| Crystal | Space group | System | Functional | Remark | Result | lab value |
|---|---|---|---|---|---|---|
| monoclinic TiGe3Te8 | P2, No. 3 | - | optB86b-vdW | - | computed band gap 0.0 eV | - |
| tetragonal CuY2O2 | I4/mmm, No. 139 | using the Y2AuO2 cell parameters | DFT-LDA | - | density of states within about 0.2 eV of the Fermi level 0.221 states/eV per atom | - |
| CaAg2In | P4/mmm | - | HSE06 hybrid DFT | - | lowest optical phonon at the zone centre (negative if imaginary) 36.60 cm⁻¹ | - |
| tetragonal NbCaNO2 | P4mm, No. 99 | - | DFT (PBEsol) | - | bulk modulus 102 GPa | - |
| monoclinic GaIn3P3As | Pm, No. 6 | (001)-plane biaxial strain: -2.25%, cell clamped out of plane | PET-OMAD-S+D3(BJ) (machine-learned potential) | - | energy relative to the unstrained cell 12.84 meV/atom; mean in-plane stress, positive in tension -4.018 GPa | - |
| cubic YMg2 | Fd-3m, No. 227 | - | r2SCAN meta-GGA | - | resistivity at 300 K 37 μΩ cm | - |
| GaAlSb2 | Pmc21 | - | r2SCAN meta-GGA | - | formation energy -0.2 eV/atom | - |
| orthorhombic RbK3F8 | Immm, No. 71 | - | PET-MAD-S 1.6 (machine-learned potential) | doubtful: the cell and its end members may not have kept one structure | energy of mixing from RbF2 and KF2 in the I4/mmm structure 4.399 meV/atom | - |
| tetragonal In3Ta | I4/mmm, No. 139 | - | DFT (PBEsol) | - | elastic constant C13 61.69 GPa; elastic constant C33 184.6 GPa; elastic constant C44 48.86 GPa; Poisson's ratio (Hill average) 0.289; longitudinal speed of sound in a polycrystal 4.043 km/s; transverse speed of sound in a polycrystal 2.204 km/s | - |
| tetragonal Sn2CdCaP4 | I-4, No. 82 | - | WC | - | computed smallest direct gap 0.669 eV | - |
| Ra2LaSbO6 | R-3 | - | r2SCAN meta-GGA | doubtful | bulk modulus 128 GPa | - |
| trigonal GaAuTe2 | P3m1, No. 156 | - | revTPSS | - | density of states within about 0.2 eV of the Fermi level 0.624 states/eV per atom | - |
| trigonal B6PAs3Sb2 | P3m1, No. 156 | - | DFT (PBEsol) | - | electron effective mass 0.35 m_e | - |
| orthorhombic CdInScSe3 | Cmcm, No. 63 | - | DFT (PBEsol) | - | bulk modulus 33 GPa | - |
| SrIn2O4 | Pnma | -2% biaxial strain in the (010) plane | DFT (PBEsol) | - | volume 13 Å³/atom | unstrained SrIn2O4 (Pnma): volume = 13.10 Å³/atom (diffraction) |
| tetragonal Nb2Ti | I4/mmm, No. 139 | - | r²SCAN+D3(BJ)-ATM | - | density of states within about 0.4 eV of the Fermi level 1.521 states/eV per atom | - |